cubic sodium tantalate
functional: HSE06@PBE
calculated VBM–CBM gap: 4.05 eV
observed: NaTaO3 (orthorhombic, Pnma): band gap = 4.1 eV (direct)

Na3PSe4 (sodium tetraselenophosphate) (No. 114), (100) surface plane, 11.1 Å film
functional: PBE0@PBE
calculated VBM–CBM gap: 3.17 eV

BiSbSeTe2 (No. 6), 2D sheet, 1 layer
functional: HSE06@PBE
calculated VBM–CBM gap: 0.96 eV

HgCd3Se4 (No. 6)
functional: HSE06
calculated VBM–CBM gap: 0.69 eV

orthorhombic MgSiN2 (Pna21)
functional: HSE06@PBE
calculated VBM–CBM gap: 5.49 eV
observed: band gap = 5.6 eV (X-ray emission and absorption)

InScYN3(100) (No. 44), 10.0 Å film
functional: PBE0
calculated VBM–CBM gap: 1.45 eV

PbSiGe2(11-20) (No. 160), 8.5 Å film
functional: PBE
calculated VBM–CBM gap: 0.00 eV

Bi2Sb2S3Se3 (Cm)
functional: PBE+D3
calculated VBM–CBM gap: 0.32 eV

Ru (Fm-3m)
functional: revPBE
calculated VBM–CBM gap: 0.00 eV
observed: Ru (phase not stated): band gap = 0 eV (a metal, no gap)

BiTlCl4(010) (No. 65), 5.1 Å film
functional: PBEsol
calculated VBM–CBM gap: 2.30 eV

Ca3Ag3PSb2 (P-6)
functional: r²SCAN
calculated VBM–CBM gap: 0.00 eV

PdSb2 (C2/c), (001) surface, 9.0 Å film
functional: HSE03
calculated VBM–CBM gap: 0.00 eV
observed: bulk PdSb2 (Pa-3): band gap = 0 eV (a metal, no gap)

ThOSe (thorium oxyselenide) (No. 129), (100) surface plane, 8.0 Å film
functional: HSE06
calculated VBM–CBM gap: 2.66 eV
observed: bulk ThOSe (P4/nmm): band gap = 1.65 eV (single crystal, single-crystal optical absorption)

FeCo(001) (No. 74), 4.0 Å film
functional: LDA
calculated VBM–CBM gap: 0.00 eV
observed: bulk FeCo (phase not stated): band gap = 0 eV (metallic, no gap)

PtSSe, sheet
functional: GFN1-xTB (tight binding)
calculated VBM–CBM gap: 1.25 eV

Hf3P2(010) (No. 62), 5.3 Å film
functional: PBEsol
calculated VBM–CBM gap: 0.00 eV

BeSiP2, thin (11-20)-oriented layer, about 11 Å thick (on the ordered crystal's own axes), with Sb for the outermost P
functional: optB88-vdW
calculated VBM–CBM gap: 0.32 eV

Ga4Ag4S6TeSe (No. 1)
functional: HSE06@PBE
calculated VBM–CBM gap: 1.68 eV

wurtzite lithium iodide(10-10), 4.0 Å film
functional: HSE06
calculated VBM–CBM gap: 5.70 eV
observed: LiI (P63mc): optical gap = 6.12 eV (film, exciton spectrum)

NbTaHf2C4(010) (No. 12), 8.1 Å film
functional: PBE
calculated VBM–CBM gap: 0.00 eV

AlGaInP3 (No. 8)
functional: r²SCAN
calculated VBM–CBM gap: 1.83 eV

TiRbPBr2(11-20) (No. 187), 8.4 Å film
functional: PBEsol
remark: doubtful: the gap is so narrow that the bands may be crossed or inverted
calculated VBM–CBM gap: 0.11 eV

HgZnSSe (P3m1), (11-20) surface, 8.1 Å film
functional: HSE06@PBE
calculated VBM–CBM gap: 2.28 eV

InSe (indium monoselenide) (No. 58), (010) surface plane, 22.1 Å film
functional: PBE
calculated VBM–CBM gap: 0.00 eV
observed: bulk InSe (R3m): band gap = 1.26 eV (300 K, Photoluminescence)